Calculated properties

Within LDA, zinc-blende SrO (No. 216) is found to have a volume per atom of 20.7 Å3/atom. When SrO (Fm-3m) is measured, the volume is 14.99 Å³/atom (diffraction). Mg7PbSe6Te2 (No. 38) was studied in GGA-PBEsol, where its volume per atom equals 29.2 Å3/atom. Sr2NI (No. 166) was studied in r²SCAN, where its volume per atom equals 27.1 Å3/atom. Experiment gives it a volume of 26.69 Å³/atom (150 K, diffraction). PbSnSeTe (No. 160) (-2.4% (0001) biaxial strain) was studied in GGA-PBE, where its volume per atom equals 30.6 Å3/atom.